Calculated properties

- ZrTe2 (zirconium(IV) telluride), sheet, +0.5% uniaxial strain along the shortest lattice vector: CHGNet 0.3.0 (machine-learned potential) energy relative to the unstrained cell 0.035 meV/atom, uniaxial stress, positive in tension 0.051 N/m
- AgCuAl2 in P2/m: EAM (force field) (remark: doubtful: it relaxed to a cell whose proportions differ from the given one's by over 8%; without LO-TO splitting) top optical phonon 314 cm-1
- hcp elemental magnesium: PET-OMat-S (machine-learned potential) elastic constant C44 18.83 GPa, Poisson's ratio (Hill average) 0.241, longitudinal speed of sound in a polycrystal 5.691 km/s, transverse speed of sound in a polycrystal 3.325 km/s, elastic Debye temperature 387.9 K; vs measured: C44 16.4 GPa (experimental value quoted from the AIP Handbook), Poisson's ratio 0.291 (293 K, isotropic aggregate), longitudinal speed of sound 5.77 km/s (polycrystal, 295 K), transverse speed of sound 3170 m/s, or 3.17 km/s, Debye temperature 326 K
- TiW4Ru5 in P4/mmm: DFT-r2SCAN lattice constant a 2.870 Å, lattice constant c 17.89 Å, density 14.52 g/cm³, mean distance to the nearest neighbour 2.689 Å, shortest distance from W to its first shell of neighbours 2.728 Å, longest distance from W to its first shell of neighbours 2.870 Å
- BSb (boron antimonide), sheet, under an in-plane biaxial strain of -1%: DFT (LDA) computed smallest direct gap 0.261 eV
- Sr2TiCoO6 in P4/mmm: DFT (LDA) (remark: doubtful: the k-mesh, or the interpolation on it, may be too coarse) net moment 0.16 μB/atom
- K5NaTe3 in P-62m: r2SCAN+D3(BJ) computed smallest direct gap 1.563 eV
- Sn3Si4C3Ge4 in R3m, pressurized to 6 GPa: r2SCAN+rVV10 change in volume -7.314 %
- RuCo2Cu in Imm2, -4.5% uniaxial strain along [010]: DFT-PBEsol lattice constant a 2.587 Å, lattice constant b 7.773 Å, lattice constant c 4.453 Å, density 10.47 g/cm³, mean distance to the nearest neighbour 2.447 Å, shortest distance from Co to its first shell of neighbours 2.446 Å
- ZrSi2CGe2 in Imm2: DFT-r2SCAN computed band gap 0.24 eV
- TiWC in P3m1: DFT-r2SCAN energy of formation -0.55 eV/atom
- RuPO3, sheet: WC (remark: doubtful) work function 5.29 eV
- SnGeSi2O8 in Pmmm, +0.5% uniaxial strain along [010]: DFT-PBEsol mean electron mass 0.29 m_e
- 8H-carborundum in P63mc, ε_[1-100] = +1%, uniaxial: HSE06@PBE computed smallest direct gap 3.851 eV; vs measured: unstrained SiC (3C, F-43m): smallest direct gap 6.0 eV (298 K)
- cubic caesium lead iodide: rSCAN (remark: doubtful: it includes the strain energy of another functional's geometry) energy of formation -1.27 eV/atom; vs measured: CsPbI3 (Pnma): formation enthalpy -538.9 kJ/mol (solution calorimetry in DMSO)
- SrSnO3 (strontium tin oxide) in R-3, ε_[0001] = -2%, uniaxial: HSE06@PBE computed band gap 4.45 eV; vs measured: unstrained SrSnO3 (orthorhombic perovskite, Pnma): band gap 4.27 eV (indirect)
- Ba2TiSnO6 in Amm2, +0.8% uniaxial strain along [100]: DFT-PBEsol (remark: without LO-TO splitting) top optical phonon 669 cm-1
- cubic BaF2 in Fm-3m, -1% biaxial strain in the (110) plane: DFT-PBE lowest optical phonon at the zone centre (negative if imaginary) 170.4 cm⁻¹, mean electronic relative permittivity 2.327; vs measured: unstrained BaF2 (Fm-3m): electronic permittivity 2.16
- TiPtAl2 in Fm-3m, +1% uniaxial strain along [110]: DFT-PBE density 8.075 g/cm³, mean distance to the nearest neighbour 2.696 Å, shortest distance from Al to its first shell of neighbours 2.695 Å, longest distance from Al to its first shell of neighbours 2.718 Å, mean transverse strain -0.306 %
- Sn4C3Ge in P63mc: DFT (LDA) energy of formation 0.83 eV/atom
- 4H-metallic silver: DFT (LDA) lowest optical phonon at the zone centre (negative if imaginary) 52.83 cm⁻¹
- HfMn6Sn6 in P6/mmm: DFT-r2SCAN net moment 1.08 μB/atom
- B1 lanthanum mononitride: DFT (LDA) volume 18.0 Å³/atom; vs measured: volume 18.62 Å³/atom (diffraction)
- WMoS2Se2 in P3m1: DFT (LDA) hole mass (harmonic mean over directions) 0.712 m_e
- Rb2Sn2O5 in P4/mmm, ε_[100] = -1.2%, uniaxial: DFT-PBEsol density of states within about 0.2 eV of the Fermi level 0.120 states/eV per atom, energy relative to the unstrained cell -0.018 meV/atom, uniaxial stress, positive in tension 0.005 GPa
- Nb3Mo3CoAg in R3, +1.5% (0001) biaxial strain: DFT-PBEsol density of states within about 0.2 eV of the Fermi level 1.153 states/eV per atom, spin polarisation near the Fermi level 10.67 %, largest spin moment on one atom 1.089 μB
- InGaSTe in Pm, +2.4% (001) biaxial strain: AM05 (remark: doubtful: the k-points may have missed a band edge, or a crossing of bands) mean electron mass 0.39 m_e
- body-centered cubic nickel: DFT-PBEsol density of states within about 0.2 eV of the Fermi level 1.891 states/eV per atom, mean Fermi velocity 2.821 10⁵ m/s
- Mn2HfTiO6 in R3, +1% (0001) biaxial strain: DFT-PBEsol largest spin moment on one atom 4.540 μB
- GeZrTi2O8 in P-4m2: MACE-MPA-0 (machine-learned potential) volume 10.9 Å³/atom
- Hf3ZrO8 in I-42m, +3% (100) biaxial strain: HSE06@PBE computed band gap 6.21 eV
- BaPbZr2O6 in Pmm2, +3% (010) biaxial strain: optB88-vdW computed band gap 3.37 eV